{"compound": "tetragonal SrPd2SiP", "space_group": "I4mm, No. 107", "method": "HSE", "remark": "without LO-TO splitting", "highest optical phonon frequency at Γ [1/cm]": 346}
{"compound": "trigonal intermetallic Nb3W2Mo4", "space_group": "P-3m1, No. 164", "method": "GGA-PBEsol", "remark": "doubtful", "electronic density of states near the Fermi level (within about 0.2 eV) [states/eV per atom]": 0.546}
{"compound": "orthorhombic intermetallic SrAuZn2Ga", "space_group": "Imm2, No. 44", "system": "at the lattice parameters of SrCuZn2Ga", "method": "OFR2", "electronic density of states near the Fermi level (within about 0.2 eV) [states/eV per atom]": 0.449}
{"compound": "MgCdSSe", "space_group": "P3m1", "system": "at 6 GPa", "method": "PET-OMAD-S (machine-learned potential)", "cell volume per atom [A^3/atom]": 23.1}
{"compound": "trigonal cadmium mercury zinc sulfide Cd3Hg2Zn3S8", "space_group": "P3m1, No. 156", "method": "RS-DDH", "theoretical bandgap [eV]": 1.70}
{"compound": "tetragonal Al4CN2O", "space_group": "I-42m, No. 121", "system": "at 9 gigapascals", "method": "GGA-PBEsol", "cell volume per atom [A^3/atom]": 10.4}
{"compound": "tetragonal intermetallic TaVMoRu", "space_group": "P4mm, No. 99", "system": "biaxially strained by +1.5% in the (100) plane", "method": "r2SCAN+SOC", "electronic density of states near the Fermi level (within about 0.2 eV) [states/eV per atom]": 0.398, "⟨v_F⟩ [10⁵ m/s]": 3.706, "strain energy [meV per atom]": 10.63, "mean biaxial stress (tension positive) [GPa]": 7.301}
{"compound": "rhombohedral magnesium bismuth hafnium oxide MgBi2HfO6", "space_group": "R3, No. 146", "method": "HSE", "theoretical lowest direct bandgap [eV]": 4.476}
{"compound": "Sc3SnTe2", "space_group": "Immm", "method": "GGA-PBEsol", "compression modulus [GPa]": 68}
{"compound": "tetragonal intermetallic YAgAu2", "space_group": "I4/mmm, No. 139", "method": "MACE-MPA-0 (machine-learned potential)", "min. optical phonon freq. at Γ (imag. as negative) [1/cm]": 64.68}
{"compound": "Ba2SnNbO6", "space_group": "Fm-3m", "method": "GGA-PBEsol", "min. optical phonon freq. at Γ (imag. as negative) [1/cm]": -119.3}
{"compound": "C40 TiSi2", "space_group": "P6_222, No. 180", "method": "TM", "cell volume per atom [A^3/atom]": 13.8, "observed": "TiSi2 (Fddd): volume = 14.14 Å³/atom (diffraction)"}